PBE predicts that NiAs-type manganese selenide (P63/mmc, hexagonal) has a lattice constant a of 3.785 Å, a lattice constant c of 6.157 Å, a density of 5.823 g/cm³, a mean distance to the nearest neighbour of 2.673 Å, a shortest distance from Mn to its first shell of neighbours of 2.673 Å and a longest distance from Mn to its first shell of neighbours of 2.673 Å. As measured, it has a = 3.87, c = 6.3 Å (NiAs type, powder, 4.2 K, neutron diffraction). As measured, MnSe (cubic, Fm-3m) has a density of 5.35 g/cm³. PBE predicts that HgZn2Sn3P6 (P-4m2, tetragonal) (under biaxial strain of -2% in the (110) plane) has a lattice constant a of 4.086 Å, a lattice constant c of 17.07 Å, a density of 5.093 g/cm³, a mean distance to the nearest neighbour of 2.465 Å, a shortest distance from Zn to its first shell of neighbours of 2.388 Å and a longest distance from Zn to its first shell of neighbours of 2.388 Å. r²SCAN predicts that InAg3O2 (Cmme, orthorhombic) (pressure: 6 GPa) has a lattice constant a of 6.168 Å, a lattice constant b of 8.372 Å, a lattice constant c of 7.475 Å, a density of 8.095 g/cm³, a mean distance to the nearest neighbour of 2.118 Å and a shortest distance from Ag to its first shell of neighbours of 2.101 Å. PBE predicts that CdZn2Te3 (P3m1, trigonal) (under uniaxial strain of -1% in the [1-100] direction) has a lattice constant a of 4.437 Å, a lattice constant c of 11.02 Å, a density of 5.493 g/cm³, a mean distance to the nearest neighbour of 2.700 Å, a shortest distance from Cd to its first shell of neighbours of 2.806 Å and a longest distance from Cd to its first shell of neighbours of 2.846 Å. PBEsol gives BaHfN2 (R3m, rhombohedral) (under biaxial strain of -2.4% in the (0001) plane) a lattice constant a of 3.548 Å, a lattice constant c of 20.56 Å, a density of 7.642 g/cm³, a mean distance to the nearest neighbour of 2.119 Å, a shortest distance from Ba to its first shell of neighbours of 2.468 Å and a longest distance from Ba to its first shell of neighbours of 2.468 Å. PBE predicts that Pb2NbZrO6 (Fm-3m, cubic) has a lattice constant a of 8.273 Å, a density of 8.148 g/cm³, a mean distance to the nearest neighbour of 2.213 Å, a shortest distance from Nb to its first shell of neighbours of 2.024 Å and a longest distance from Nb to its first shell of neighbours of 2.024 Å. r2SCAN+D3(BJ) predicts that water (P42nm, tetragonal) (under uniaxial strain of +3.6% in the [001] direction) (remark: doubtful) has a lattice constant a of 3.306 Å. PBE gives HgZnSSe (R3m, rhombohedral) a lattice constant a of 4.106 Å, a lattice constant c of 20.63 Å, a density of 6.235 g/cm³, a mean distance to the nearest neighbour of 2.486 Å, a shortest distance from Se to its first shell of neighbours of 2.467 Å and a longest distance from Se to its first shell of neighbours of 2.654 Å. PBE+U predicts that Sr3CoTaO7 (Aea2, orthorhombic) has a lattice constant a of 5.588 Å, a lattice constant b of 5.588 Å and a lattice constant c of 21.59 Å. PBE gives LiAuS (Fddd) (+2% biaxial strain in the (100) plane) a lattice constant a of 8.827 Å, a lattice constant b of 9.327 Å, a lattice constant c of 11.53 Å, a density of 6.604 g/cm³, a mean distance to the nearest neighbour of 2.415 Å and a shortest distance from Au to its first shell of neighbours of 2.336 Å. When LiAuS (Fddd) is measured, a = 8.925, b = 8.969, c = 11.206 Å (153 K, diffraction, on the paper's own axes). PBE gives Mn6Sn4C (P63/mmc) a lattice constant a of 5.394 Å and a lattice constant c of 13.72 Å. rev-vdW-DF2 predicts that MgGeO2 (P4mm) (at 1.5 GPa) has a lattice constant a of 3.755 Å, a lattice constant c of 4.081 Å, a density of 3.721 g/cm³, a mean distance to the nearest neighbour of 1.998 Å, a shortest distance from Mg to its first shell of neighbours of 1.968 Å and a longest distance from Mg to its first shell of neighbours of 1.968 Å. PBEsol gives Nb6AsP5 (Imm2, orthorhombic) (under uniaxial strain of +2.4% in the [010] direction) a lattice constant a of 3.315 Å, a lattice constant b of 10.24 Å, a lattice constant c of 11.27 Å, a density of 6.837 g/cm³, a mean distance to the nearest neighbour of 2.523 Å and a shortest distance from Nb to its first shell of neighbours of 2.494 Å. r²SCAN gives LaRh2As2 (P4/nmm, tetragonal) (under biaxial strain of -0.75% in the (001) plane) a lattice constant a of 4.294 Å, a lattice constant c of 10.02 Å, a density of 8.892 g/cm³, a mean distance to the nearest neighbour of 2.633 Å, a shortest distance from As to its first shell of neighbours of 2.451 Å and a longest distance from As to its first shell of neighbours of 2.545 Å. When unstrained LaRh2As2 (tetragonal, P4/nmm) is measured, a = 4.315, c = 9.862 Å. PBEsol predicts that SnGeSi14 (P-42m) has a lattice constant a of 5.513 Å, a lattice constant c of 11.02 Å, a density of 2.897 g/cm³ and a mean distance to the nearest neighbour of 2.374 Å. rev-vdW-DF2 gives GeAs2CSe5 (P3m1) a lattice constant a of 3.745 Å, a lattice constant c of 15.26 Å, a density of 5.638 g/cm³ and a mean distance to the nearest neighbour of 2.604 Å. PBE+U predicts that RbYCrO4 (P4/nmm, tetragonal) has a lattice constant a of 3.884 Å and a lattice constant c of 13.08 Å. PBE+D3(BJ) predicts that Mo4S3Te5 (Pm, monoclinic) (under biaxial strain of -1.5% in the (001) plane) has a lattice constant a of 5.989 Å, a lattice constant b of 3.287 Å, a lattice constant c of 13.07 Å, a density of 7.219 g/cm³, a mean distance to the nearest neighbour of 2.554 Å and a shortest distance from Te to its first shell of neighbours of 2.695 Å. rev-vdW-DF2 gives PbSiP2 (R3m, rhombohedral) a lattice constant a of 3.765 Å, a lattice constant c of 25.74 Å, a density of 4.685 g/cm³, a mean distance to the nearest neighbour of 2.358 Å, a shortest distance from Si to its first shell of neighbours of 2.210 Å and a longest distance from Si to its first shell of neighbours of 2.367 Å. r²SCAN gives HfSn3O8 (I-42m, tetragonal) (pressure: 2.5 GPa) a lattice constant a of 5.026 Å, a lattice constant c of 10.63 Å, a density of 8.191 g/cm³, a mean distance to the nearest neighbour of 2.013 Å, a shortest distance from Sn to its first shell of neighbours of 1.975 Å and a longest distance from Sn to its first shell of neighbours of 2.034 Å. PBE+D3(BJ) gives Mo4S2Se3Te3 (Pm, monoclinic) (under uniaxial strain of -0.75% in the [100] direction) a lattice constant a of 5.904 Å, a lattice constant b of 3.311 Å, a lattice constant c of 12.81 Å, a density of 7.088 g/cm³, a mean distance to the nearest neighbour of 2.554 Å and a shortest distance from Se to its first shell of neighbours of 2.515 Å. PBEsol predicts that olivine LiCdPO4 (under uniaxial strain of -1.5% in the [100] direction) has a lattice constant a of 10.60 Å, a lattice constant b of 6.324 Å, a lattice constant c of 4.809 Å, a density of 4.416 g/cm³, a mean distance to the nearest neighbour of 1.726 Å and a shortest distance from O to its first shell of neighbours of 1.534 Å. r²SCAN gives Ti2NbTa2C5 (R3m) (at 3 GPa) a lattice constant a of 3.119 Å, a lattice constant c of 38.11 Å, a density of 9.474 g/cm³, a mean distance to the nearest neighbour of 2.196 Å, a shortest distance from Ta to its first shell of neighbours of 2.202 Å and a longest distance from Ta to its first shell of neighbours of 2.224 Å. PBEsol predicts that orthorhombic stannous fluoride has a lattice constant a of 5.032 Å, a lattice constant b of 5.066 Å, a lattice constant c of 8.248 Å, a density of 4.950 g/cm³ and a mean distance to the nearest neighbour of 2.107 Å. When SnF2 (P212121) is measured, a = 4.989, b = 5.139, c = 8.478 Å (powder, diffraction, on the paper's own axes). When SnF2 (monoclinic, C2/c) is measured, the density is 4.85 g/cm³. PBE predicts that LaVGe3 (P63/mmc, hexagonal) has a lattice constant a of 6.309 Å and a lattice constant c of 5.669 Å. As measured, it has a = 6.259, c = 5.699 Å (polycrystal, powder X-ray diffraction). PBE predicts that AuIn (P3m1, trigonal) has a lattice constant a of 3.601 Å, a lattice constant c of 24.77 Å, a density of 11.17 g/cm³, a mean distance to the nearest neighbour of 2.888 Å, a shortest distance from Au to its first shell of neighbours of 2.800 Å and a longest distance from Au to its first shell of neighbours of 2.893 Å. PBE predicts that SnGe7 (Cm, monoclinic) has a lattice constant a of 13.78 Å, a lattice constant b of 4.155 Å, a lattice constant c of 7.211 Å, a density of 5.124 g/cm³, a mean distance to the nearest neighbour of 2.514 Å and a β of the conventional cell of 99.97 °. PBEsol gives SrCuNiAs2 (I-4m2, tetragonal) a lattice constant a of 4.134 Å, a lattice constant c of 10.33 Å, a density of 6.771 g/cm³, a mean distance to the nearest neighbour of 2.566 Å, a shortest distance from Ni to its first shell of neighbours of 2.402 Å and a longest distance from Ni to its first shell of neighbours of 2.402 Å. r²SCAN gives Cd3ZnHgSeTe4 (C222, orthorhombic) a lattice constant a of 6.398 Å, a lattice constant b of 31.81 Å, a lattice constant c of 6.398 Å, a density of 6.082 g/cm³ and a mean distance to the nearest neighbour of 2.703 Å. r²SCAN predicts that WC-type niobium nitride has a lattice constant a of 2.953 Å, a lattice constant c of 2.876 Å, a density of 8.173 g/cm³, a mean distance to the nearest neighbour of 2.230 Å, a shortest distance from N to its first shell of neighbours of 2.230 Å and a longest distance from N to its first shell of neighbours of 2.230 Å. As measured, NbN (P-6m2) has a = 2.95 Å (WC type, Nb-rich limit of homogeneity range). As measured, NbN (δ, cubic, Fm-3m) has a density of 8.3 g/cm³. PBEsol predicts that Ru4SiGe3 (Pm, monoclinic) (pressure: 6 GPa) has a lattice constant a of 5.864 Å, a lattice constant b of 2.961 Å, a lattice constant c of 6.365 Å, a density of 9.769 g/cm³, a mean distance to the nearest neighbour of 2.451 Å and a mean distance from the Ru site to its 10 nearest neighbours of 2.657 Å. PBE predicts that Na4IrO4 (I4/m, tetragonal) has a lattice constant a of 7.262 Å, a lattice constant c of 4.762 Å, a density of 4.605 g/cm³ and a mean distance to the nearest neighbour of 2.101 Å. Experiment gives it a = 7.184, c = 4.725 Å (tetragonal, 300 K, powder XRD).